Calculated properties

We ran CHGNet 0.3.0 (machine-learned potential) on Lu1 O6 Pb2 V1 [P4/mmm, no. 123] (remark: without LO-TO splitting) and found that its ω_max(Γ) is 849 cm^-1.
We ran GGA-PBEsol on Sn2HfRuO6 [P4/mmm] and found that its calculated band gap is 0.0 eV.
We ran PW91 on C1 Mo1 N1 Ti1 [P4/mmm, no. 123] and found that its density of states within about 0.2 eV of the Fermi energy is 0.498 states/eV per atom and its Fermi velocity averaged over the Fermi surface is 6.241 10⁵ m/s.
We ran GGA-PBE on Co1 Ni1 Pt2 [Cmmm, no. 65] (+1.5% biaxial strain in the (100) plane, other dimensions held) (remark: not the ground state) and found that its calculated band gap is 0.0 eV.
We ran AM05 on As3 Ga1 In2 [P3m1, no. 156] and found that its calculated band gap is 0.0 eV.
When Cd5 S1 Se5 Zn1 [Cm, no. 8] (-1.2% uniaxial strain along [010]) is calculated with PET-OMat-S (machine-learned potential), the energy relative to the unstrained structure is 0.644 meV per atom and the uniaxial stress σ (positive in tension) is -0.600 GPa.
When Na2Si2O5 [Ccc2] (+0.5% biaxial strain in the (001) plane) is calculated with r²SCAN, the distance from O to its farthest first-shell neighbor is 1.648 angstrom and the strain component in the direction normal to (001) is -0.311 %.
When In2TeSe [Cm] is calculated with r2SCAN+D3(BJ), the lattice constant a is 17.59 angstrom, the lattice constant b is 4.182 angstrom, the length of lattice vector c is 7.189 angstrom, the mass per unit volume is 5.510 g/cm3, the average nearest-neighbor distance ⟨d_NN⟩ is 2.700 angstrom and the conventional-cell β is 95.95 degrees.
When CdZn5Te6 [C222] is calculated with GGA-PBE, the hole effective mass m_h* harmonically averaged over directions is 0.249 m_e.
When Hf2NbTa2C5 [Imm2] is calculated with LAK, the density of states within about 0.2 eV of the Fermi energy is 0.282 states/eV per atom.
When C1 N3 Ti4 [Pm-3m, no. 221] is calculated with GGA-PBEsol, the mean atomic volume is 9 Å^3/atom.
We ran LAK on Ge1 Ru1 Sc1 [P-62m, no. 189] (-3.6% biaxial strain in the (0001) plane) and found that its calculated band gap is 0.0 eV.
We ran HSE on Al1 B1 Ga2 N4 [Cm, no. 8] (at 3 GPa) and found that its calculated band gap is 3.1 eV.
When Bi1 Cu3 In1 Pd1 [P-6m2, no. 187] (at 4 GPa) is calculated with r²SCAN, the change in cell volume is -3.767 %.
We ran r2SCAN+rVV10 on Ag1 Mo1 [R-3m, no. 166] and found that its mean atomic volume is 16 Å^3/atom.
When Ni1 Sc1 [Pm-3m, no. 221] (-1.5% biaxial strain in the (001) plane) is calculated with DFT-LDA (remark: doubtful: the k-mesh, or the interpolation on it, may be too coarse), the density of states within about 0.2 eV of the Fermi energy is 0.618 states/eV per atom.
When Fe8Co7Pt [P4/mmm] is calculated with SevenNet-l3i5 (machine-learned potential), the C44 is 122.4 GPa and the Poisson's ratio ν_H in the Hill approximation is 0.282.
When As1 Ba1 I1 Pb1 [Pmm2, no. 25] is calculated with GGA-PBEsol (remark: without LO-TO splitting), the ω_max(Γ) is 166 cm^-1.
When NiSi [Pmmn] (+1.5% biaxial strain in the (001) plane) is calculated with GGA-PBE, the lowest optical-branch frequency at the BZ center (negative for an imaginary mode) is 167.3 cm^-1.
When B1 aluminium phosphide is calculated with LAK, the density of states within about 0.2 eV of the Fermi energy is 0.258 states/eV per atom, the Fermi velocity averaged over the Fermi surface is 6.214 10⁵ m/s and the energy relative to wurtzite is 493.3 meV per atom.
We ran Stillinger-Weber (force field) on Se4 Te1 Zn5 [I-4m2, no. 119] and found that its mean atomic volume is 24 Å^3/atom.
We ran PBE0@PBE on an isolated sheet of S1 Se1 W1 (+2% uniaxial strain in its plane, at right angles to a shortest lattice vector) and found that its calculated band gap is 2.8 eV.
When Nb1 S8 W3 [Pmm2, no. 25] (-1.2% uniaxial strain along [001]) is calculated with PBE+D3(BJ), the lattice constant a is 3.200 angstrom, the lattice constant b is 11.99 angstrom, the length of lattice vector c is 5.467 angstrom, the mass per unit volume is 7.132 g/cm3, the average nearest-neighbor distance ⟨d_NN⟩ is 2.407 angstrom and the shortest bond length from S to its first coordination sphere is 2.397 angstrom.
When Al2PAs [Pmn21] is calculated with PET-OMAD-S (machine-learned potential), the lowest optical-branch frequency at the BZ center (negative for an imaginary mode) is 81.74 cm^-1.
When cubic BZO [Pm-3m, no. 221] (at 5 GPa) is calculated with GGA-PBEsol, the lattice constant a is 4.140 angstrom, the mass per unit volume is 6.474 g/cm3, the average nearest-neighbor distance ⟨d_NN⟩ is 2.241 angstrom and the Ba-site bond length averaged over the 12 nearest neighbours is 2.927 angstrom. In experiments on BaZrO3 (cubic perovskite, Pm-3m) at ambient pressure, a = 4.182 Å. In experiments on BaZrO3 (cubic, Pm-3m) at ambient pressure, the density is 6.26 g/cm³ (theoretical (X-ray) density).
When C3 Ge1 Si6 [R3m, no. 160] is calculated with GFN1-xTB (tight binding) (remark: without LO-TO splitting), the ω_max(Γ) is 712 cm^-1.
We ran GGA-PBEsol on beta1-trinickel silicide and found that its Fermi velocity averaged over the Fermi surface is 1.682 10⁵ m/s, its Drude plasma energy ħω_p averaged over directions is 1.845 eV and its directionally averaged resistivity–mean free path product is 24.24 10⁻¹⁶ Ω m².
We ran GGA-PBEsol on Cd4 S1 Se2 Te1 [Pm, no. 6] and found that its Debye temperature derived from elastic moduli is 177.7 K.
When Nb1 O6 Pb2 Y1 [Amm2, no. 38] (on the lattice of LaPb2NbO6) is calculated with GGA-PBEsol, the average nearest-neighbor distance ⟨d_NN⟩ is 2.065 angstrom and the Y-site bond length averaged over the 6 nearest neighbours is 2.339 angstrom.
When β-HGaO2 (+2% biaxial strain in the (001) plane) is calculated with GGA-PBEsol, the mean atomic volume is 8 Å^3/atom. As measured, unstrained HGaO2 (Pnma) has a volume of 8.21 Å³/atom (303 K, diffraction).
We ran PET-MAD-S 1.6+D3(BJ) (machine-learned potential) on SnSSe [P-3m1] (+1% biaxial strain in the (0001) plane) (remark: without LO-TO splitting) and found that its ω_max(Γ) is 332 cm^-1.
We ran GGA-PBEsol on Cr1 N3 Ti2 [C2/m, no. 12] and found that its lattice constant a is 5.109 angstrom, its lattice constant b is 8.850 angstrom, its length of lattice vector c is 5.045 angstrom, its mass per unit volume is 5.870 g/cm3, its average nearest-neighbor distance ⟨d_NN⟩ is 2.060 angstrom and its conventional-cell β is 109.7 degrees.